First-principles data

[r2SCAN+rVV10] Zn4Se3S [R3m]: density = 5.09 g/cm3, energy relative to the most stable decomposition products = 9 meV atom⁻¹, energy of cohesion = 3.09 eV/atom
[r2SCAN+rVV10] In7WSe20 [P1], (1-10) surface: surface energy γ = 0.15 J m⁻²
[r²SCAN] tetragonal La₉In₄ (001) [I4/m, #87]: workfunction = 3.15 eV
[r²SCAN] Ca3GeH2 [Cmcm]: mean atomic volume = 20.4 Å³ per atom
[r2SCAN+rVV10, against HSE06's band edges] rhombohedral AlS [R3m, #160], Br at an interstitial site: donor transition level below the conduction band minimum = 0.16 eV, acceptor charge transition level referenced to the VBM = 2.05 eV, min(E_T − E_V, E_C − E_T) for the deepest defect level = 0.16 eV
[HSE] CaIn2O4 [P-6]: enthalpy of formation = -1.99 eV/atom
[r2SCAN+rVV10] trigonal Rb₂Al₂Sb₂O₇ [P3̄m1, #164]: density = 4.19 g/cm3, energy relative to the most stable decomposition products = -39 meV atom⁻¹, energy of cohesion = 5.03 eV/atom
[r²SCAN] tetragonal Ba₂Cu₂CoO₂S₂ [I4/mmm, #139]: max. atomic moment = 2.38 μ_B, μ_0M = 0.00 T [lab value: ordered moment 4.5 μB (for Co, 5 K, powder neutron diffraction)]